Simulation summary

crystal	space group	case	lab value	theory	result
WNb₅CN₅	Cm, no. 8	neutral point defect V_N (site 4 of 5), supercell of 36 atoms	-	HSE06	mean density of states in a window of roughly ±0.4 eV centred on E$_{F}$ 0.163 states/eV per atom
trigonal Fe$_{3}$Co$_{5}$(11$\bar{2}$0)	P3m1	thickness t = 6.1 Å	-	PBEsol	γ$_{surf}$ 2.84 J/m2
tetragonal ordered AuIn$_{0.5}$Al$_{1.5}$	P$\bar{4}$m2	neutral interstitial Au, 24-atom supercell	-	r2SCAN	mean density of states in a window of roughly ±0.4 eV centred on E$_{F}$ 0.241 states/eV per atom
tetragonal Zn$_{2}$SnSiAs$_{4}$(100)	I$\bar{4}$2m	thickness t = 5.7 Å	-	HSE06	EA 4.77 eV
tetragonal Sr$_{4}$CaZn	P4/mmm	-	-	rev-vdW-DF2	mean density of states in a window of roughly ±0.4 eV centred on E$_{F}$ 1.165 states/eV per atom
trigonal AlSiCN(11$\bar{2}$0)	P3m1	thickness t = 10.8 Å	-	WC	computed lowest direct bandgap 2.168 eV
gadolinium titanate pyrochlore	-	vanadium substitutional on Ti, 1 out of 8	-	r2SCAN	energy of substitution 2.29 eV
Fe3Si	Fm-3m	-	ordered moment = 2.4 μB (for Fe)	HSEsol	mean density of states in a window of roughly ±0.4 eV centred on E$_{F}$ 0.573 states/eV per atom; spin polarization P close to the Fermi level -59.47 %; maximum site-projected spin moment 2.850 Bohr magnetons
rhombohedral SrNiSi$_{2}$(10$\bar{1}$0)	R$\bar{3}$m	thickness t = 5.6 Å	-	r2SCAN	γ$_{surf}$ 1.31 J/m2
HfZrVS6	-	sheet	-	HSE06	computed width of the largest electronic gap close to E$_{F}$ 0.901 eV; computed ε(lowest unoccupied) − ε(highest occupied) 0.901 eV; maximum site-projected spin moment 1.012 Bohr magnetons
trigonal Nb$_{3}$W$_{2}$Mo$_{4}$	P$\bar{3}$m1	-	-	PET-MAD-S 1.6 (machine-learned potential)	formation energy -0.07 eV/atom
NiGaO3	R-3	-	-	r2SCAN	Voigt–Reuss–Hill shear modulus 96.71 GPa; isotropic Young's modulus in the Voigt–Reuss–Hill (VRH) scheme 253.1 GPa; maximum site-projected spin moment 0.883 Bohr magnetons; polycrystalline Poisson's ratio ν (Hill average) 0.309; longitudinal wave speed c$_{L}$ in a polycrystal 7.480 km/s; v$_{t}$ (polycrystal) 3.936 km/s